Computed values

Within r2SCAN+rVV10, CdAsP (space group I212121) is found to have an elongation of the Wulff shape of 1.06, a flatness of the equilibrium crystal habit of 1.05, a dominant facet family's share of the equilibrium crystal shape (ECS) area of 51 %, a Wulff-averaged surface energy of 0.73 J/m2, a formation energy of a 5 nm nanoparticle of 0.008 eV atom⁻¹ and a sphericity of the equilibrium crystal shape of 0.93.
The (201) surface of Mg2Pd5Sn (space group Pbam) was studied in the study of adsorption in HSE06 (starting from r2SCAN's structures), where its HSE06 ΔE_ads(C) equals 3.505 eV, its HSE06 adsorption energy of CH3 equals 0.78 eV and its HSE06 adsorption energy difference E_ads(C) − E_ads(CH3) equals 2.73 eV.
Within r2SCAN, B2C18O4F12 (space group C2/c) is found to have a volume per atom of 13.4 Å³ per atom. In the lab, B2C18O4F12 (P21/c) shows a volume of 11.63 Å³/atom (291 K, diffraction).
Th3AsN3 (space group R-3) was studied in HSE06, where its formation energy from the elements equals -1.71 eV atom⁻¹.
Within HSE06, Ca2P2Se6 (space group P21/c) is found to have a calculated VBM–CBM gap of 3.19 eV.
The (201) surface plane of Nb2Cr2C3 (space group C2/m) (ISPIN = 1) was studied in PBEsol, where its workfunction equals 4.02 eV.
ScNb3O9 (space group C2/c) was studied in r2SCAN, where its formation energy from the elements equals -2.96 eV atom⁻¹.
The (20-23) surface of Cr2GeC MAX phase (space group P63/mmc) was studied in r2SCAN, where its surface energy per unit area equals 1.71 J/m2.
NaCl-type scandium phosphide was studied in RPA on RPBE's orbitals, for r2SCAN's lowest face, where its RPA surface energy equals 1.01 J/m2.
Within G0W0@r2SCAN, Sc4Ti3O12 (space group P-1) is found to have a calculated G₀W₀ gap of 4.74 eV.
Within r2SCAN, SnMoO4 (space group Cmmm) is found to have a formation energy from the elements of -1.90 eV atom⁻¹.
Within HSE06, NaAg3TiTe4 (space group P-43m) is found to have a calculated VBM–CBM gap of 1.85 eV.
Within r2SCAN, δ-rubidium lead iodide is found to have a r2SCAN-calculated ε_inf of 4.60. Measurements on RbPbI3 (Pnma) find an electronic permittivity of 4.82 (film, refractive index from interference).
Within HSE06, as a correction to r2SCAN+rVV10, the (0001) surface plane of SbSiTe3 (space group R-3) (atoms: as cut, against: water) is found to have an ionisation potential at the HSE06 level of 4.46 eV and an E_vac − EC (HSE06) of 3.74 eV.
Hf5N4 (space group P-3m1) was studied in r2SCAN, where its B0 equals 246 GPa.
Within revTPSS, CoAl2 (space group Fd-3m) is found to have a net magnetic moment μ of 0.00 Bohr magnetons per atom.
Within r2SCAN, AgRhS2 (space group R3m) is found to have a r2SCAN-calculated ε_inf of 14.50.
Within r2SCAN, Sm2HgO4 (space group C2/m) (remark: 4f moments left out) is found to have a net magnetic moment μ of 0.00 Bohr magnetons per atom.
ZrFeAl (space group Imma) was studied in r2SCAN, where its net magnetic moment μ equals 0.47 Bohr magnetons per atom.
δ-lithium aluminate was studied in r2SCAN, where its volume per atom equals 7.8 Å³ per atom. When LiAlO2 (P41212) is measured, the volume is 10.43 Å³/atom (345 K, diffraction).
The (10-11) surface of Hf2SnC MAX phase (space group P63/mmc) was studied in r2SCAN, where its surface energy per unit area equals 1.85 J/m2.
Ba2AgO3 (space group Cmcm) was studied in HSE06, where its calculated VBM–CBM gap equals 2.01 eV.
Within r2SCAN+rVV10, LaGaSe2 (space group Pm) is found to have a volume per atom of 24.6 Å³ per atom.
Within r2SCAN, Ti7Nb8FeC16 (space group P-1) is found to have a formation energy from the elements of -0.71 eV atom⁻¹.